According to revPBE, AgInSn in P3m1, trigonal has a calculated band-gap energy of 0.00 eV.

According to PBEsol, MgTe<sub>3</sub> in P-42<sub>1</sub>m, tetragonal (under biaxial strain of -3% in the (001) plane) has a lowest zone-centre optic mode frequency (negative when imaginary) of 30.34 cm-1.

According to MACE-MPA-0+D3(BJ) (machine-learned potential), SnGeSi<sub>2</sub>O<sub>8</sub> in Cmm2, orthorhombic (uniaxially strained by +3.6% along [100]) has an E<sub>strained</sub> − E<sub>unstrained</sub> of 15.33 meV/atom and a uniaxial stress (+ tensile, − compressive) of 13.99 GPa.

According to PBE, a sheet of In3GaSe3S (-1.2% biaxial strain in its plane) has a calculated minimum direct band gap of 1.825 eV.

At the MACE-MPA-0 (machine-learned potential) level, CoPtAl<sub>2</sub> in Fm-3m, cubic shows a lowest zone-centre optic mode frequency (negative when imaginary) of 144.2 cm-1.

At the PBEsol level, fcc cobalt metal (spin-unpolarized) shows a V/N of 9.8 A^3/atom. In the lab, Co (Fm-3m) shows a volume of 11.13 Å³/atom (diffraction).

At the LDA level, Ga<sub>3</sub>AlNAs<sub>3</sub> in Pm, monoclinic (remark: doubtful: it includes the strain energy of another functional's geometry) shows a ΔH<sub>f</sub> of -0.35 eV atom⁻¹.

According to PBEsol, SiO2 in P6222 (+3% biaxial strain in the (10-10) plane) (remark: without LO-TO splitting) has a highest phonon wavenumber at q = 0 (without LO–TO splitting) of 1159 cm-1. As measured, unstrained SiO2 (P42/mnm) has a highest zone-centre phonon of 966.2 cm⁻¹ (Raman).

At the PBE level, Hf<sub>4</sub>C<sub>3</sub>N in R-3m, rhombohedral (remark: doubtful: it includes the strain energy of another functional's geometry) shows a ΔH<sub>f</sub> of -1.22 eV atom⁻¹.

At the PBEsol level, ZrNb<sub>4</sub>CrN<sub>6</sub> in P3m1, trigonal shows a magnetic moment per atom of 0.16 μB/atom.

At the revTPSS level, cubic double perovskite Sr2CdWO6 in Fm-3m shows a V/N of 14.1 A^3/atom.

At the PBE level, AgCrTe<sub>2</sub> in R3m, rhombohedral shows a lowest zone-centre optic mode frequency (negative when imaginary) of 51.59 cm-1.

According to PBEsol, Ge2ZrTiO6 in R3m (-2.4% uniaxial strain along [0001]) has a V/N of 12.9 A^3/atom.

At the LDA level, Mn<sub>2</sub>CoPd in P4/mmm, tetragonal (remark: doubtful: it includes the strain energy of another functional's geometry) shows a ΔH<sub>f</sub> of 0.21 eV atom⁻¹.

According to PBEsol, Sr<sub>2</sub>TiSnO<sub>6</sub> in P4/mmm, tetragonal (+6.75% [110]/[001] shear strain) has a calculated band-gap energy of 2.56 eV.

According to r2SCAN+D4, Cs<sub>6</sub>OCl<sub>4</sub> in R-3c, rhombohedral has a calculated minimum direct band gap of 2.339 eV.

According to HSE06@PBE, a 2D sheet of Ga<sub>4</sub>N<sub>3</sub>Cl<sub>3</sub> (remark: doubtful) has an EA of 3.78 eV.

At the PBEsol level, MgCdZn<sub>2</sub>Se<sub>4</sub> in Pm, monoclinic shows a ΔH<sub>f</sub> of -0.71 eV atom⁻¹.

According to GFN1-xTB (tight binding), In<sub>5</sub>AlP<sub>6</sub> in P3m1, trigonal has a G<sub>VRH</sub> of 25.60 GPa, a Hill-averaged Young's modulus of 68.22 GPa, an elastic tensor component C<sub>11</sub> of 104.4 GPa, an elastic tensor component C<sub>12</sub> of 52.81 GPa, an elastic tensor component C<sub>13</sub> of 44.63 GPa and an elastic tensor component C<sub>33</sub> of 117.3 GPa.

At the GFN1-xTB (tight binding) level, Ti2CN in R-3m (+2.4% uniaxial strain along [1-100]) shows a V/N of 9.6 A^3/atom.

According to PET-OMat-S (machine-learned potential), L12 Ni<sub>3</sub>Au has a G<sub>VRH</sub> of 68.03 GPa, a Hill-averaged Young's modulus of 181.9 GPa, an elastic tensor component C<sub>11</sub> of 241.2 GPa, an elastic tensor component C<sub>12</sub> of 158.5 GPa, an elastic tensor component C<sub>44</sub> of 95.02 GPa and a Poisson's ratio (Voigt–Reuss–Hill average) of 0.337.

At the MACE-MPA-0 (machine-learned potential) level, zirconium(IV) silicate in P2, monoclinic shows a ΔH<sub>f</sub> of -3.09 eV atom⁻¹. As measured, ZrSiO4 (zircon, I41/amd) has a formation enthalpy of -2033.4 kJ/mol (298 K).

At the PBEsol level, rock salt lead monotelluride in Fm-3m, cubic (at a pressure of 1 GPa) shows a T<sub>m</sub> of 1190 K. In the lab, PbTe (rock salt, Fm-3m) at ambient pressure shows a melting point of 920 °C (approximate).

At the LDA level, GeSiN2O in Cc (+1.5% biaxial strain in the (100) plane) shows an electron effective mass of 0.46 m0.

According to PBE, Sn<sub>5</sub>Ge<sub>2</sub>Si<sub>3</sub> in R3m, rhombohedral has a lattice parameter a of 4.322 Å, a c of 53.40 Å, a density of 4.745 g cm⁻³, a nearest-neighbor distance averaged over all atoms of 2.558 Å, a minimum distance from Sn to its nearest neighbors of 2.641 Å and a d<sub>max</sub> from Sn to its first coordination shell of 2.880 Å.

At the PBE level, MnFePt6 in P4/mmm shows a V/N of 15.0 A^3/atom.

At the rigid-ion Morse (force field) level, GeSi3O8 in P2/m (+3% uniaxial strain along [100], other dimensions held) shows an E<sub>strained</sub> − E<sub>unstrained</sub> of 10.27 meV/atom and a uniaxial stress (+ tensile, − compressive) of 12.23 GPa.

According to PET-OMat-S (machine-learned potential), Li<sub>2</sub>GaAlGe<sub>2</sub> in F-43m, cubic has a polycrystalline transverse sound velocity of 3.501 km s⁻¹ and a Debye temperature (elastic) of 436.6 K.

At the PBE+U level, BaCo2Ge2O7 in Cmcm shows a lattice parameter a of 13.40 Å, a unit-cell parameter b of 8.278 Å and a c of 6.795 Å.

At the WC level, wurtzite MgTe in P63mc (+1% biaxial strain in the (11-20) plane) shows a calculated band-gap energy of 2.28 eV. Experiment gives unstrained MgTe (β, wurtzite, P63mc) a band gap of 3.49 eV (direct).

At the PBE level, rock-salt LiCl in Fm-3m (at 3 GPa) shows an electron effective mass of 0.43 m0.

At the AM05 level, cubic CsGeCl3 in Pm-3m shows a hole effective mass (harmonic mean over directions) of 0.080 m0, a G<sub>VRH</sub> of 15.55 GPa, a Hill-averaged Young's modulus of 39.27 GPa, an elastic tensor component C<sub>11</sub> of 58.06 GPa and an elastic tensor component C<sub>12</sub> of 12.34 GPa.